GGA-PBEsol gives GdFeO3-type BaZrS₃ ((100) biaxial strain, ε∥ = +3%, ε⊥ = 0) a computed minimum direct band gap of 0.699 eV. As measured, unstrained BaZrS3 (distorted perovskite, Pnma) has a band gap of 1.83 eV (powder, diffuse reflectance and transmittance).